First-principles data

Within HSE06, trigonal Mg$_{2}$HgF$_{6}$ (P$\bar{3}$1m) is found to have a volume of 13 Å^3/atom.
trigonal BaAg$_{2}$S$_{2}$ (P$\bar{3}$m1) was studied in r2SCAN, where its volume equals 24 Å^3/atom. In the lab, BaAg2S2 (P-3m1) shows a volume of 23.97 Å³/atom (diffraction).